Q: What does MACE-MPA-0 (machine-learned potential) give for tetragonal BaPdO2 (barium palladium oxide) (No. 123)?
A: The isotropic shear modulus μ (Hill approximation) is 41.11 GPa, the VRH-averaged elastic modulus E is 106.0 GPa, the stiffness matrix element C11 is 170.3 GPa, the stiffness matrix element C12 is 87.48 GPa, the stiffness matrix element C13 is 35.48 GPa and the stiffness matrix element C33 is 124.8 GPa.

Q: What does PET-OMat-S (machine-learned potential) give for tetragonal TiTaCo6 intermetallic (No. 123)?
A: The isotropic shear modulus μ (Hill approximation) is 106.0 GPa, the VRH-averaged elastic modulus E is 272.1 GPa, the stiffness matrix element C11 is 287.3 GPa, the stiffness matrix element C12 is 171.7 GPa, the stiffness matrix element C13 is 170.2 GPa and the stiffness matrix element C33 is 286.3 GPa.

When Cu (Fm-3m) is measured, the shear modulus is 46 GPa (298 K, annealed), the Young's modulus is 120 GPa (fcc), the Poisson's ratio is 0.33 (fcc, polycrystal), the longitudinal speed of sound is 4.6 km/s (commercially pure copper M2), the transverse speed of sound is 2.3 km/s (298 K) and the Debye temperature is 310 K (fcc, approximate, temperature dependent).
Q: What does PET-OMat-S (machine-learned potential) give for Cu (Fm-3m)?
A: The isotropic shear modulus μ (Hill approximation) is 48.87 GPa, the VRH-averaged elastic modulus E is 131.8 GPa, the Poisson's ratio (Voigt–Reuss–Hill average) is 0.349, the aggregate compressional wave velocity VP is 4.846 km/s, the isotropic aggregate VS is 2.336 km/s and the Debye characteristic temperature from elastic data is 343.6 K.

Task: estimate the vdW-DF-C09 result for trigonal Cd1 H2 O2 (No. 164).
Answer: isotropic shear modulus μ (Hill approximation) 27.81 GPa, VRH-averaged elastic modulus E 72.56 GPa, stiffness matrix element C11 126.7 GPa, stiffness matrix element C12 67.26 GPa and stiffness matrix element C13 34.02 GPa

Q: What does PET-OMat-S (machine-learned potential) give for orthorhombic Ca2MgPdCd intermetallic (No. 44)?
A: The isotropic shear modulus μ (Hill approximation) is 14.20 GPa and the VRH-averaged elastic modulus E is 38.11 GPa.

Task: estimate the PET-OMat-S (machine-learned potential) result for monoclinic As2 Ga4 N1 Sb1 (No. 6).
Answer: isotropic shear modulus μ (Hill approximation) 36.78 GPa and VRH-averaged elastic modulus E 92.44 GPa

Q: What does MACE-MPA-0 (machine-learned potential) give for MnCdSn2O6 (R3)?
A: The isotropic shear modulus μ (Hill approximation) is 47.51 GPa, the VRH-averaged elastic modulus E is 128.0 GPa, the stiffness matrix element C11 is 252.9 GPa, the stiffness matrix element C12 is 129.7 GPa, the stiffness matrix element C13 is 87.16 GPa and the stiffness matrix element C33 is 175.9 GPa.

Q: What does GGA-PBEsol give for cubic Ge7 Si1 (No. 215)?
A: The isotropic shear modulus μ (Hill approximation) is 49.26 GPa, the VRH-averaged elastic modulus E is 120.3 GPa, the stiffness matrix element C11 is 120.8 GPa, the stiffness matrix element C12 is 47.55 GPa and the stiffness matrix element C44 is 60.08 GPa.

In experiments on C (diamond, Fd-3m), the shear modulus is 540 GPa (298 K, polycrystalline average) and the Young's modulus is 1000 GPa.
Q: What does CHGNet 0.3.0 (machine-learned potential) give for lonsdaleite (C) (P63/mmc)?
A: The isotropic shear modulus μ (Hill approximation) is 203.1 GPa, the VRH-averaged elastic modulus E is 508.3 GPa, the stiffness matrix element C11 is 639.6 GPa, the stiffness matrix element C12 is 233.1 GPa, the stiffness matrix element C13 is 134.9 GPa and the stiffness matrix element C33 is 786.7 GPa.

Task: estimate the SevenNet-l3i5 (machine-learned potential) result for tetragonal NbTaC2 (niobium tantalum carbide) (No. 123).
Answer: isotropic shear modulus μ (Hill approximation) 162.3 GPa, VRH-averaged elastic modulus E 414.5 GPa, stiffness matrix element C11 513.5 GPa, stiffness matrix element C12 276.7 GPa, stiffness matrix element C13 136.2 GPa and stiffness matrix element C33 663.6 GPa

Q: What does Stillinger-Weber (force field) give for monoclinic Hg4 Se3 Te1 (No. 8)?
A: The isotropic shear modulus μ (Hill approximation) is 17.22 GPa, the VRH-averaged elastic modulus E is 46.22 GPa, the Poisson's ratio (Voigt–Reuss–Hill average) is 0.342, the aggregate compressional wave velocity VP is 2.953 km/s, the isotropic aggregate VS is 1.448 km/s and the Debye characteristic temperature from elastic data is 156.7 K.

Q: What does PET-OMAD-S (machine-learned potential) give for trigonal MgCdHgSe3 (magnesium cadmium mercury selenide) (No. 156)?
A: The isotropic shear modulus μ (Hill approximation) is 12.92 GPa, the VRH-averaged elastic modulus E is 35.59 GPa, the stiffness matrix element C11 is 70.60 GPa, the stiffness matrix element C12 is 40.40 GPa, the stiffness matrix element C13 is 34.81 GPa and the stiffness matrix element C33 is 72.33 GPa.

Task: estimate the PET-OMat-S (machine-learned potential) result for orthorhombic CoAgCu intermetallic (No. 44).
Answer: isotropic shear modulus μ (Hill approximation) 37.69 GPa, VRH-averaged elastic modulus E 102.7 GPa, Poisson's ratio (Voigt–Reuss–Hill average) 0.362, aggregate compressional wave velocity VP 4.317 km/s, isotropic aggregate VS 2.008 km/s and Debye characteristic temperature from elastic data 281.8 K

Q: What does MACE-MPA-0 (machine-learned potential) give for rhombohedral ScZnInO4 (scandium zinc indium oxide) (No. 160)?
A: The isotropic shear modulus μ (Hill approximation) is 48.05 GPa, the VRH-averaged elastic modulus E is 128.8 GPa, the stiffness matrix element C11 is 226.1 GPa, the stiffness matrix element C12 is 145.2 GPa, the stiffness matrix element C13 is 82.35 GPa and the stiffness matrix element C33 is 174.5 GPa.

Measurements on SiO2 (P42/mnm) find a shear modulus of 220 GPa (stishovite, 298 K, Voigt-Reuss-Hill average), a Young's modulus of 536.16 GPa (stishovite, 298 K, isotropic aggregate average from single-crystal elastic constants), a C11 of 453 GPa (stishovite (rutile structure), 298 K), a C12 of 211 GPa (stishovite (rutile structure), 298 K), a C13 of 192 GPa (single crystal, Brillouin scattering) and a C33 of 776 GPa (stishovite (rutile structure), 298 K).
Q: What does PET-MAD-S 1.6 (machine-learned potential) give for stishovite (silicon dioxide) (No. 136)?
A: The isotropic shear modulus μ (Hill approximation) is 221.7 GPa, the VRH-averaged elastic modulus E is 529.6 GPa, the stiffness matrix element C11 is 425.7 GPa, the stiffness matrix element C12 is 176.1 GPa, the stiffness matrix element C13 is 186.7 GPa and the stiffness matrix element C33 is 723.1 GPa.

Q: What does SevenNet-0 (machine-learned potential) give for trigonal Cu2InAlO4 (copper indium aluminum oxide) (No. 164)?
A: The isotropic shear modulus μ (Hill approximation) is 37.47 GPa, the VRH-averaged elastic modulus E is 103.1 GPa, the stiffness matrix element C11 is 164.8 GPa, the stiffness matrix element C12 is 84.63 GPa, the stiffness matrix element C13 is 107.2 GPa and the stiffness matrix element C33 is 451.1 GPa.

Task: estimate the PET-OMat-S (machine-learned potential) result for hexagonal Cl1 Cs2 Hf1 P1 (No. 187).
Answer: isotropic shear modulus μ (Hill approximation) 6.52 GPa, VRH-averaged elastic modulus E 18.10 GPa, stiffness matrix element C11 46.26 GPa, stiffness matrix element C12 38.18 GPa, stiffness matrix element C13 8.52 GPa and stiffness matrix element C33 46.25 GPa

Q: What does PET-OMAD-S (machine-learned potential) give for tetragonal Y2InN3 (yttrium indium nitride) (No. 139)?
A: The isotropic shear modulus μ (Hill approximation) is 103.7 GPa, the VRH-averaged elastic modulus E is 255.3 GPa, the stiffness matrix element C11 is 293.7 GPa, the stiffness matrix element C12 is 73.33 GPa, the stiffness matrix element C13 is 99.52 GPa and the stiffness matrix element C33 is 293.6 GPa.

Q: What does MACE-MPA-0 (machine-learned potential) give for Tl2ZnSiS4 (C2/m)?
A: The isotropic shear modulus μ (Hill approximation) is 13.68 GPa, the VRH-averaged elastic modulus E is 35.19 GPa, the Poisson's ratio (Voigt–Reuss–Hill average) is 0.286, the aggregate compressional wave velocity VP is 2.835 km/s, the isotropic aggregate VS is 1.552 km/s and the Debye characteristic temperature from elastic data is 181.1 K.

Q: What does MACE-MPA-0 (machine-learned potential) give for tetragonal C1 Si3 (No. 115) (remark: doubtful: it relaxed to a cell whose proportions differ from the given one's by over 8%)?
A: The isotropic shear modulus μ (Hill approximation) is 48.40 GPa, the VRH-averaged elastic modulus E is 126.7 GPa, the stiffness matrix element C11 is 167.6 GPa, the stiffness matrix element C12 is 61.10 GPa, the stiffness matrix element C13 is 91.23 GPa and the stiffness matrix element C33 is 177.1 GPa.

Task: estimate the PBE+D3(BJ) result for hexagonal hafnium(IV) selenide (HfSe2) (No. 194).
Answer: isotropic shear modulus μ (Hill approximation) 18.95 GPa, VRH-averaged elastic modulus E 49.25 GPa and energy relative to the 1T phase 176.3 meV/atom

Task: estimate the SevenNet-0 (machine-learned potential) result for La6MgInC2 (P4/mmm).
Answer: isotropic shear modulus μ (Hill approximation) 19.34 GPa, VRH-averaged elastic modulus E 52.02 GPa, stiffness matrix element C11 90.64 GPa, stiffness matrix element C12 38.71 GPa, stiffness matrix element C13 38.58 GPa and stiffness matrix element C33 91.13 GPa

Task: estimate the PET-OMat-S (machine-learned potential) result for tetragonal As1 Cd1 Li1 O4 (No. 82).
Answer: isotropic shear modulus μ (Hill approximation) 16.25 GPa, VRH-averaged elastic modulus E 43.90 GPa, stiffness matrix element C11 69.06 GPa, stiffness matrix element C12 39.55 GPa, stiffness matrix element C13 43.24 GPa and stiffness matrix element C33 54.29 GPa

Q: What does MACE-MPA-0 (machine-learned potential) give for tetragonal BaAl2TiO6 (barium aluminum titanium oxide) (No. 123)?
A: The isotropic shear modulus μ (Hill approximation) is 81.11 GPa, the VRH-averaged elastic modulus E is 210.1 GPa, the stiffness matrix element C11 is 279.5 GPa, the stiffness matrix element C12 is 154.0 GPa, the stiffness matrix element C13 is 96.05 GPa and the stiffness matrix element C33 is 292.3 GPa.

Q: What does SevenNet-l3i5+D3(BJ) (machine-learned potential) give for orthorhombic Ge1 O4 Pb1 (No. 65)?
A: The isotropic shear modulus μ (Hill approximation) is 67.62 GPa, the VRH-averaged elastic modulus E is 177.1 GPa, the Poisson's ratio (Voigt–Reuss–Hill average) is 0.309, the aggregate compressional wave velocity VP is 5.548 km/s, the isotropic aggregate VS is 2.914 km/s and the Debye characteristic temperature from elastic data is 424.4 K.

Task: estimate the PET-OMat-S (machine-learned potential) result for rhombohedral CoCuAl2 intermetallic (No. 160).
Answer: isotropic shear modulus μ (Hill approximation) 49.71 GPa, VRH-averaged elastic modulus E 130.3 GPa, stiffness matrix element C11 168.6 GPa, stiffness matrix element C12 97.39 GPa, stiffness matrix element C13 67.04 GPa and stiffness matrix element C33 238.0 GPa

Q: What does PET-OMat-S (machine-learned potential) give for rhombohedral Al4Te3 (aluminum telluride) (No. 166)?
A: The isotropic shear modulus μ (Hill approximation) is 25.39 GPa, the VRH-averaged elastic modulus E is 63.97 GPa, the stiffness matrix element C11 is 73.75 GPa, the stiffness matrix element C12 is 21.92 GPa, the stiffness matrix element C13 is 34.04 GPa and the stiffness matrix element C33 is 73.41 GPa.

Experimentally, SrCl2 (Fm-3m) has a shear modulus of 14.69 GPa (fluorite, 300 K, Hill average from single-crystal constants, resonance), a C11 of 68 GPa (fluorite, single crystal, 300 K, ultrasonic), a C12 of 17.3 GPa (195 K, ultrasonic pulse echo) and a C44 of 9.72 GPa.
Task: estimate the r²SCAN result for fluorite-type SrCl2 (Fm-3m).
Answer: isotropic shear modulus μ (Hill approximation) 15.37 GPa, VRH-averaged elastic modulus E 40.61 GPa, stiffness matrix element C11 74.05 GPa, stiffness matrix element C12 19.75 GPa and stiffness matrix element C44 10.30 GPa

Task: estimate the GGA-PBE result for trigonal As2 Ga3 P1 (No. 156).
Answer: isotropic shear modulus μ (Hill approximation) 44.09 GPa, VRH-averaged elastic modulus E 108.3 GPa, stiffness matrix element C11 132.2 GPa, stiffness matrix element C12 37.49 GPa and stiffness matrix element C13 29.44 GPa

Task: estimate the PET-OMat-S (machine-learned potential) result for monoclinic CsYMg8 intermetallic (No. 12).
Answer: isotropic shear modulus μ (Hill approximation) 10.92 GPa and VRH-averaged elastic modulus E 27.57 GPa

Task: estimate the PET-MAD-S 1.6 (machine-learned potential) result for Zr3TiPt4Si4 (Pm).
Answer: isotropic shear modulus μ (Hill approximation) 83.79 GPa, VRH-averaged elastic modulus E 216.1 GPa, Poisson's ratio (Voigt–Reuss–Hill average) 0.289, aggregate compressional wave velocity VP 5.190 km/s, isotropic aggregate VS 2.825 km/s and Debye characteristic temperature from elastic data 372.3 K

Q: What does PET-OMat-S (machine-learned potential) give for monoclinic Ge1 Pd2 Si1 (No. 11)?
A: The isotropic shear modulus μ (Hill approximation) is 45.30 GPa and the VRH-averaged elastic modulus E is 122.0 GPa.